Calculated properties

* MnNiP2S6 [C2, #5], -3.6% biaxial strain in the (001) plane: LDA largest single-site spin moment (m_max) 3.773 μ_B, E(ε) − E(0) 26.89 meV per atom, average in-plane stress (σxx + σyy)/2 (tensile > 0) -7.230 GPa
* cubic perovskite potassium zinc fluoride [Pm-3m, #221], -2.4% uniaxial strain along [001]: r2SCAN (remark: without LO-TO splitting) top zone-centre optical mode 492 cm⁻¹ [experiment: unstrained KZnF3 (Pm-3m): highest zone-centre phonon 408.1 cm⁻¹ (single crystal, infrared reflectivity at room temperature)]